Computed values

Nb2Co2GeSi (space group Pmc21, orthorhombic), external pressure of 16 GPa; PET-OMat-S (machine-learned potential); volume per atom: 13 Å3/atom
HgN2 (space group C2/m); DFT-PBEsol; volume per atom: 26 Å3/atom
Ca2In (space group Cmcm), at 4.5 GPa; r2SCAN+D3(BJ) (remark: doubtful: the cell's symmetry or starting geometry may have kept it from a lower structure); volume per atom: 28 Å3/atom [lab value: Ca2In (Pnma) at ambient pressure: volume = 32.53 Å³/atom (diffraction)]
MgTaRuPt (space group F-43m, cubic); MACE-MPA-0 (machine-learned potential); volume per atom: 16 Å3/atom
Hf3In (space group P63/mmc, hexagonal); LAK; volume per atom: 23 Å3/atom
ScIn2BN4 (space group R3m, rhombohedral); DFT-PBEsol; volume per atom: 13 Å3/atom
Ti6SiGe5 (space group C2); DFT-PBEsol; volume per atom: 15 Å3/atom
Ni5Al (space group P4/mmm); DFT (r2SCAN); volume per atom: 11 Å3/atom
Ba2Cr4As4N (space group Pmmm, orthorhombic), non-spin-polarized; DFT (r2SCAN); volume per atom: 19 Å3/atom
Y2Co2O5 (space group P42/m, tetragonal); DFT-PBEsol; volume per atom: 11 Å3/atom
sodium cyanide (space group Cc, monoclinic), external pressure of 0.5 GPa; DFT (r2SCAN); volume per atom: 16 Å3/atom
Hf2RuPdBi2 (space group I-42d, tetragonal); hybrid DFT (HSE06); volume per atom: 22 Å3/atom
Y4Rh3Pt (space group P4/mmm, tetragonal), +1% biaxial strain parallel to (110); DFT (r2SCAN); volume per atom: 20 Å3/atom
tetrabromosilane (space group C2/c, monoclinic), external pressure of 8 GPa; rVV10; volume per atom: 24 Å3/atom [lab value: SiBr4 (P21/c) at ambient pressure: volume = 33.91 Å³/atom (147 K, diffraction)]
anti-La2O3-type trimagnesium dinitride, -3% biaxial strain parallel to (11-20); hybrid DFT (HSE06); volume per atom: 11 Å3/atom
CsAsCl6 (space group F-43m, cubic); DFT-PBEsol; volume per atom: 33 Å3/atom